Computed values

formula & symmetry & case & experimental value & method & remark & result \\
\hline
Al$_{4}$GaP$_{5}$ & I-4m2 & - & - & r2SCAN & - & density 2.693 g/cm³; mean distance to the nearest neighbour 2.370 Å; lattice constant a 3.872 Å; lattice constant c 27.35 Å; mean distance from the P site to its 4 nearest neighbours 2.370 Å \\
Co2SiGe2 & P-3m1 & on the lattice of Co2GaGe2 & - & HSE06 & - & density of states within about 0.2 eV of the Fermi level 0.291 states/eV per atom \\
molybdenum diarsenide & C2/m & [001], [010] shear strain component = +2.25% & - & PET-MAD-S 1.6 (machine-learned potential) & without LO-TO splitting & highest zone-center phonon 274 cm-1 \\
Mo$_{5}$W$_{3}$ & P4mm & - & - & HSEsol+SOC & doubtful & density of states within about 0.2 eV of the Fermi level 0.382 states/eV per atom \\
PdTiSi & Pnma & - & a = 6.324, b = 3.779, c = 7.394 Å (quoted from experiment, on the paper's own axes) & PBEsol & - & density 6.984 g/cm³; mean distance to the nearest neighbour 2.471 Å; lattice constant a 6.284 Å; lattice constant b 3.752 Å; lattice constant c 7.356 Å; mean distance from the Pd site to its 12 nearest neighbours 2.732 Å \\
Zr3Sc3Ru2Pd4 & I4/mmm & - & - & PBEsol & - & density of states within about 0.4 eV of the Fermi level 0.682 states/eV per atom \\
YScCu2 & P4/mmm & - & - & HSE06 & - & calculated band gap 0.00 eV \\
InSc$_{2}$N$_{3}$ & Immm & pressurized to 10 GPa & - & BEEF-vdW & - & volume 11.5 Å³/atom \\